DFT (PBE) run on CrN (chromium nitride) in Fm-3m, lattice parameters set to NbN values finished: magnetic moment = 1.46 μB/atom
Tersoff (force field) run on Ge₉Si in I-4m2, -2.4% equibiaxial strain in (001) finished: cell volume per atom = 21.6 Å³ per atom
PBEsol+D3(BJ) run on Cu₂O (cuprous oxide) in Pn-3m, +2.4% equibiaxial strain in (110) (remark: without LO-TO splitting) finished: highest phonon wavenumber at q = 0 (without LO–TO splitting) = 696 cm^-1 [experiment: unstrained Cu2O (cuprite, Pn-3m): highest zone-centre phonon = 605 cm⁻¹ (single crystal, infrared reflectance with Kramers-Kronig transformation)]
HSE06@PBE run on GeBi2Sb2Se7 in P3m1 (remark: doubtful: the step to a band edge, which was taken from another method's bands, may not hold here) finished: theoretical minimum vertical band gap = 0.337 eV
DFT (PBE) run on L12 TaIr3 in Pm-3m finished: cell volume per atom = 15.1 Å³ per atom [experiment: volume = 14.67 Å³/atom (diffraction)]
GW (G0W0 from PBEsol) run on GeBi₂Sb₂Te₇ in P3m1, +3% equibiaxial strain in (0001) (remark: doubtful: the step to a band edge, which was taken from another method's bands, may not hold here) finished: theoretical minimum vertical band gap = 0.273 eV
DFT (PBEsol) run on marcasite-type RuP2 in Pnnm finished: effective mass of electrons = 0.67 m₀
DFT (r2SCAN) run on Fe₄Ba₅CO₁₃ in Pm finished: largest on-site spin moment = 3.990 μ_B
DFT (PBEsol) run on NbCuKN₂ in P-4m2, lattice parameters set to KCuVN₂ values finished: electronic density of states near the Fermi level (within about 0.2 eV) = 0.475 states/eV per atom
DFT (PBEsol) run on CrHf₅N₆ in P4/mmm finished: electronic density of states near the Fermi level (within about 0.4 eV) = 0.322 states/eV per atom, near-E_F spin polarization = 1.94 %, largest on-site spin moment = 2.564 μ_B
SevenNet-0+D3(BJ) (machine-learned potential) run on Ga₂InScO₆ in Cm finished: formation energy from the elements = -2.22 eV atom⁻¹
DFT (r2SCAN) run on W₂SSe₃, nanosheet, uniaxial ΔL/L_0 = -0.8% along the in-plane direction orthogonal to a shortest lattice vector finished: lateral strain ε_lat (in-plane) = 0.173 %
DFT (PBE) run on V3Co4NiSi4 in Pm, -1.6% biaxial strain in the (001) plane finished: cell volume per atom = 11.7 Å³ per atom
DFT (PBE) run on SiO2 in P6222, -3% uniaxial strain along [1-100] finished: effective mass of electrons = 0.65 m₀ [experiment: SiO2 (amorphous): electron mass = 0.5 m_e (film, tunnelling effective mass, thermally grown thin oxide, Fowler-Nordheim tunnelling)]
PET-OMat-S (machine-learned potential) run on Mo2WO9 in P-3m1, at 7.5 GPa finished: cell volume per atom = 13.6 Å³ per atom
PBE+U run on HgMnF₄ in I4/mcm finished: cell volume per atom = 13.7 Å³ per atom